GaBP$_2$ in P3m1, No. 156, -2% uniaxial strain along [0001]; revPBE; atomic volume: 16.3 Å³ per atom
caesium tetrachloropalladate(II) in P4/mmm, No. 123; HSE06@PBE; calculated band gap E$_g$: 3.31 eV
Cu$_2$SSe in P4mm, No. 99; LDA; incompressibility: 54 GPa
Pt2Ni2GeSi3 in P4mm, +1% biaxial strain in the (001) plane; LDA; DOS near E$_F$ (about ±0.2 eV): 0.277 states/eV per atom
Ga$_4$As$_3$N in P$\bar{4}$3m, No. 215; GFN1-xTB (tight binding); H$_V$ (empirical estimate): 4.893 GPa; longitudinal sound velocity v$_l$ (polycrystalline): 4.561 km/s; transverse wave speed c$_T$ in a polycrystalline solid: 2.508 km/s; θ$_D$^el: 302.4 K
Y$_2$ScInN$_4$ in Cm, No. 8; r2SCAN; E$_f$: -1.47 eV per atom
HfSi$_4$C$_5$ in Cm, No. 8; PET-MAD-S 1.6 (machine-learned potential); atomic volume: 11.3 Å³ per atom
Ni$_2$InAl$_3$ in Fmm2, No. 42; vdW-DF; DOS near E$_F$ (about ±0.2 eV): 0.412 states/eV per atom
EuFe$_4$Sn$_2$ in Pnnm, No. 58; PBE+U; net spin moment: 0.27 Bohr magnetons per atom
hafnium(IV) oxide, 2D sheet, +2.4% biaxial strain in its plane; PBEsol; calculated E$_g$^dir: 4.993 eV
Ti$_6$AlSiC$_4$ in P$\bar{6}$m2, No. 187, -3% uniaxial strain along [11-20]; PBE; DOS near E$_F$ (about ±0.4 eV): 0.329 states/eV per atom; strain energy: 12.10 meV per atom; axial stress under uniaxial loading (tensile positive): -10.42 GPa
PtNi in R$\bar{3}$m, No. 166; WC; DOS near E$_F$ (about ±0.2 eV): 1.472 states/eV per atom; mean Fermi speed: 3.353 10⁵ m/s; DOS spin polarization near E$_F$: -65.56 %; largest atomic spin magnetic moment: 0.800 Bohr magnetons; vs observed: Ni0.5Pt0.5 (alloy, Fm-3m): ordered moment 0.28 μB (for Ni, magnetic diffuse neutron scattering)